Crystal & Space group & System & Method & Remark & Result & measured \\
\hline
SnHf$_2$SiO$_8$ & C2/m & - & DFT-HSE06 & - & formation energy from the elements -2.80 eV atom⁻¹ & - \\
ZrSnO$_4$ & I-4m2 & (001) in-plane biaxial strain of +0.8% & DFT-r2SCAN & - & minimum optical phonon frequency ω$_{min}$ at the Γ point (imaginary modes negative) 145.6 cm-1; Tr(κ$_L$)/3 at room temperature 20.18 W m⁻¹ K⁻¹; lattice thermal conductivity κ$_⊥$ (normal to c) at room temperature 23.92 W m⁻¹ K⁻¹; c-axis phonon thermal conductivity κ$_{ph}$ at room temperature 12.71 W m⁻¹ K⁻¹; average lattice thermal conductivity of the isotopically pure crystal at room temperature 20.56 W m⁻¹ K⁻¹ & - \\
Cu3Au-type Ni$_3$Sn & - & - & DFT-r2SCAN & - & mean atomic volume 12.5 Å^3/atom & volume = 13.03 Å³/atom (diffraction) \\
Mg$_2$Pt$_3$Si & R-3m & - & DFT-r2SCAN & - & average DOS within approximately ±0.2 eV of the Fermi level 0.249 states/eV per atom & - \\
RbK3Na2P2 & P3m1 & - & DFT-r2SCAN & - & effective mass of electrons 0.18 m_e & - \\
AgInSTe & I2$_1$2$_1$2$_1$ & - & DFT-PBEsol & - & B$_0$ 50 GPa & - \\
VMn$_3$ & Pm-3m & - & WC & - & minimum optical phonon frequency ω$_{min}$ at the Γ point (imaginary modes negative) 155.6 cm-1 & - \\
Ti$_2$HfN$_3$ & Immm & - & DFT-PBEsol & - & longitudinal sound speed in the polycrystalline material 7.775 km s⁻¹; polycrystalline transverse sound velocity 4.559 km s⁻¹; θ$_D$^el 696.5 K & - \\
SrAg$_5$Ga & I-4m2 & - & SevenNet-l3i5 (machine-learned potential) & without LO-TO splitting & highest optical phonon frequency at Γ 167 cm-1 & - \\
ScInAl$_2$N$_4$ & C2/m & - & TPSS & doubtful & m$_h$* (harmonic average over directions) 0.526 m_e & - \\
Bi$_7$SbO$_{12}$ & P1 & - & DFT-HSE06 & - & calculated band gap 3.14 eV & - \\
hexagonal cadmium selenide & - & P = 6 GPa & PBEsol+D3 & - & calculated band gap 1.03 eV & CdSe (P63mc) at ambient pressure: band gap = 1.74 eV (300 K) \\
wurtzite magnesium sulfide & P6$_3$mc & - & rMGGAC & - & calculated band gap 4.83 eV & - \\
Ba$_2$SrIn & P4mm & - & HSEsol+SOC & - & average DOS within approximately ±0.2 eV of the Fermi level 0.978 states/eV per atom; mean Fermi velocity ⟨v$_F$⟩ 2.805 10⁵ m/s & - \\
CeFeGe$_3$ & I4mm & P = 2.5 GPa & SCAN+rVV10 & doubtful: the average over energy may be far from the value at the Fermi level itself, and can even change the other way & average DOS within approximately ±0.2 eV of the Fermi level 0.708 states/eV per atom & - \\
Na$_3$TaSe$_4$ & I-42m & - & DFT-HSE06 & - & calculated direct band gap 3.403 eV & - \\
Ta$_2$Fe$_2$MoNi & C2/m & - & EAM (force field) & - & mean atomic volume 14.0 Å^3/atom & - \\
K$_2$PtSe$_2$ & Cmc2$_1$ & - & DFT-r2SCAN & without LO-TO splitting & highest optical phonon frequency at Γ 217 cm-1 & - \\
ScIr$_2$Al$_3$ & P6/mmm & - & DFT-r2SCAN & - & ρ$_{calc}$ 8.710 g/cm3; average nearest-neighbor distance 2.618 Å; lattice parameter a 5.264 Å; cell parameter along the c axis 4.054 Å; ⟨d⟩ from the Sc site to its 18 NNs 3.228 Å & - \\
ScAl5N6 & P3m1 & +3% biaxial strain in the (0001) plane & DFT-r2SCAN & - & mean atomic volume 11.4 Å^3/atom & - \\
Pt$_5$In & P-62m & (0001) in-plane biaxial strain of +0.8% & DFT-PBEsol & - & average DOS within approximately ±0.2 eV of the Fermi level 1.078 states/eV per atom; strain energy E$_s$ 1.707 meV per atom; ⟨σ$_∥$⟩ (tension positive) 2.187 GPa & - \\
nickel diselenide & P-3m1 & - & HSE06+D3(BJ) & - & mean atomic volume 16.8 Å^3/atom & NiSe2 (Pa-3): volume = 17.65 Å³/atom (diffraction) \\
LaPdSi & I4$_1$md & +0.75% strain applied along the [110] axis & DFT-HSE06 & - & calculated band gap 0.00 eV & - \\
NbMn4Al & F-43m & - & DFT-HSE06 & - & formation energy from the elements 0.14 eV atom⁻¹ & - \\
Ca$_2$Rh$_3$Ni & R-3m & - & DFT-HSE06 & - & stiffness matrix element C33 200.9 GPa; stiffness matrix element C44 49.68 GPa; Hill-averaged Poisson ratio 0.308; longitudinal sound speed in the polycrystalline material 5.208 km s⁻¹; polycrystalline transverse sound velocity 2.741 km s⁻¹; θ$_D$^el 355.6 K & - \\
palladium(II) selenide & P4$_2$/mmc & - & vdW-DF3-opt1 & - & average DOS within approximately ±0.2 eV of the Fermi level 0.355 states/eV per atom; mean Fermi velocity ⟨v$_F$⟩ 2.458 10⁵ m/s & - \\
MgYSn$_2$ & P4/mmm & - & r²SCAN-L & - & mean atomic volume 24.6 Å^3/atom & - \\
lithium aluminum disulfide & R-3m & same cell size and shape as LiRhS$_2$ & DFT-HSE06 & - & average nearest-neighbor distance 2.467 Å; ⟨d⟩ from the Al site to its 6 NNs 2.427 Å & - \\
C & Fd-3m & +2.4% uniaxial strain along [111], other dimensions held & HSE12s & - & calculated direct band gap 6.595 eV & unstrained C (diamond, Fd-3m): smallest direct gap = 7.3 eV \\
Ba$_4$S$_3$Se & Pm-3m & same cell size and shape as Sr$_4$S$_3$Se & mBJ & - & calculated band gap 2.73 eV & - \\
HOF & P2$_1$2$_1$2$_1$ & P = 3 GPa & r²SCAN+D3(BJ) & - & minimum optical phonon frequency ω$_{min}$ at the Γ point (imaginary modes negative) 103.1 cm-1 & - \\
In2Si2S3O3 & P1 & - & DFT-r2SCAN & - & formation energy from the elements -1.37 eV atom⁻¹ & - \\